## bismuth iron oxide Bi2Fe4O9 [Pbam]
r²SCAN results
calculated E_g: 1.6 eV
measured: band gap = 2.1 eV (approximate value)

## alpha-FeP4 [P21/c], on the r2SCAN structure
B3LYP results
calculated E_g: 2.5 eV
measured: band gap = 0.32 eV (monoclinic, 300 K, thermal gap, twice the resistivity activation energy, resistivity vs temperature)

## rhombohedral silver tantalate [R3c]
BEEF-vdW results
calculated E_g: 2.4 eV

## cesium yttrium cadmium selenide CsYCdSe3 [Cmcm]
PBE results
calculated E_g: 2.1 eV
measured: optical gap = 2.54 eV (for light along the 11.1 Å axis, at an unstated temperature, by optical absorption, on a single crystal)

## antimony telluroiodide [C2/m]
PBE results
calculated E_g: 0.9 eV
measured: SbTeI (phase not stated): optical gap = 1.25 eV (along c, light polarised E parallel to c)

## galenobismutite (PbBi2S4)
HSE06 results
remark: it relaxed far from the starting structure
calculated E_g: 1.6 eV

## GdCd4O(BO3)3 [Cm]
B3LYP results
calculated E_g: 3.9 eV

## Rb5Li6B11O22 [C2], at the r²SCAN equilibrium geometry
HSE06 results
calculated E_g: 6.1 eV

## 3C-SiC [F-43m]
HSE06 results
calculated E_g: 2.2 eV
measured: band gap = 2.36 eV (3C, 300 K)

## marcasite-type ruthenium diantimonide [Pnnm]
HSE06 results
calculated E_g: 0.5 eV
measured: band gap = 0.29 eV (orthorhombic marcasite-type, single crystal, electrical resistivity)

## olivine cadmium orthogermanate, at the r²SCAN equilibrium geometry
an optimally tuned hybrid with spin-orbit coupling results
calculated E_g: 3.6 eV
measured: optical gap = 3.15 eV (taken as an indirect transition, at an unstated temperature, from photoelectrolysis spectra)

## orthorhombic perovskite lanthanum gallate, at the r²SCAN equilibrium geometry
evGW0 results
calculated E_g: 6.1 eV
measured: band gap = 4.4 eV (orthorhombic perovskite)

## bertrandite Be4Si2O7(OH)2
MS2 results
calculated E_g: 6.4 eV

## strontium lithium nitridoaluminate [P-1]
r2SCANh results
calculated E_g: 4.1 eV
measured: optical gap = 4.7 eV

## Ca10Ge16B6O51 [Pba2]
LAK results
calculated E_g: 3.8 eV

## cesium thulium cadmium telluride CsTmCdTe3 [Cmcm]
revPBE results
remark: 4f levels left out
calculated E_g: 1.7 eV
measured: band gap = 2.01 eV (orthorhombic)

## praseodymium lutetium selenide PrLuSe3 [Cmcm]
r2SCAN0 results
remark: 4f levels left out
calculated E_g: 2.0 eV
measured: optical gap = 1.56 eV (at an unstated temperature, by diffuse reflectance)

## stephanite (Ag5SbS4)
RPBE results
remark: it relaxed far from the starting structure
calculated E_g: 0.9 eV
measured: band gap = 1.62 eV (stephanite, powder, diffuse reflectance spectroscopy)

## rutile germanium dioxide
HSE06 results
calculated E_g: 3.8 eV
measured: optical gap = 5.35 eV (rutile, direct-allowed transition)

## thallium lead iodide [Cmcm]
r2SCAN0 results
calculated E_g: 3.7 eV
measured: band gap = 2.3 eV (indirect)

## potassium indium sulfide KInS2 [C2/c], geometry optimized at the r²SCAN+rVV10 level
G0W0 from r2SCAN results
calculated E_g: 3.9 eV

## 1T-tin diselenide
AM05 results
remark: it relaxed far from the starting structure
calculated E_g: 0.8 eV
measured: band gap = 0.97 eV (trigonal, indirect)

## δ-NaAsSe2
OFR2 results
calculated E_g: 1.1 eV
measured: NaAsSe2 (Pc): optical gap = 1.87 eV (roughly, from a Tauc plot that assumes a direct gap, at room temperature, by diffuse reflectance, on a powder)

## tetragonal BaO2 [I4/mmm]
HSEsol results
calculated E_g: 3.5 eV